Sn4Si3GeO16 (space group Pmm2, No. 25) was studied in MACE-MPA-0+D3(BJ) (machine-learned potential), where its average volume per atom equals 10.3 Å³/atom.
Within DFT (LDA), chalcopyrite ZnGeAs2 is found to have an average volume per atom of 21.7 Å³/atom. Experiment gives it a volume of 22.40 Å³/atom (diffraction).
Within PET-OMAD-S (machine-learned potential), the Ta-W-Mo compound Ta2WMo2 (space group Fmmm, No. 69) is found to have an average volume per atom of 16.3 Å³/atom.
Within DFT (LDA), Cu2O (space group Pn-3m) is found to have an average volume per atom of 12.1 Å³/atom. When it is measured, the volume is 12.97 Å³/atom (diffraction).
Within SevenNet-l3i5 (machine-learned potential), the La-Pd-Pt compound La9Pd2Pt4 (space group P1, No. 1) is found to have an average volume per atom of 28.2 Å³/atom.
D022 VAl3 (space group I4/mmm) was studied in DFT (PBE), where its average volume per atom equals 14.7 Å³/atom.
ordered Ta0.5Nb0.5C (space group Pm, No. 6) was studied in DFT (PBE), where its average volume per atom equals 12.1 Å³/atom.
Within DFT (PBEsol), yttrium tantalum niobium oxide (Y2TaNbO8) (space group C2, No. 5) is found to have an average volume per atom of 12.1 Å³/atom.
Within DFT (PBEsol), MgZn2-type ZrOs2 is found to have an average volume per atom of 16.5 Å³/atom. When ZrOs2 (P63/mmc) is measured, the volume is 16.57 Å³/atom (diffraction).
Within MACE-MPA-0 (machine-learned potential), CoNiCuSn (space group P21/m) is found to have an average volume per atom of 13.3 Å³/atom.
Within DFT (LDA), MgCdSeS (space group Cm, No. 8) is found to have an average volume per atom of 25.0 Å³/atom.
Within DFT (PBEsol), tantalum niobium nitride (Ta5NbN3) (space group Cm, No. 8) is found to have an average volume per atom of 13.1 Å³/atom.
Within PET-OMAD-S (machine-learned potential), Li4Cu3AgS4 (space group I-42m) is found to have an average volume per atom of 14.7 Å³/atom.
Within PET-OMat-S (machine-learned potential), ordered PtGe0.5Si0.5 (space group Pmc2_1, No. 26) is found to have an average volume per atom of 16.1 Å³/atom.
Within rVV10, Ge2Ga2Te5 (space group P-3m1, No. 164) is found to have an average volume per atom of 28.6 Å³/atom.
Within DFT (PBE), RbH2PO4 (space group P2_1/m, No. 11) is found to have an average volume per atom of 14.1 Å³/atom. As measured, RbH2PO4 (P21/m) has a volume of 13.58 Å³/atom (diffraction).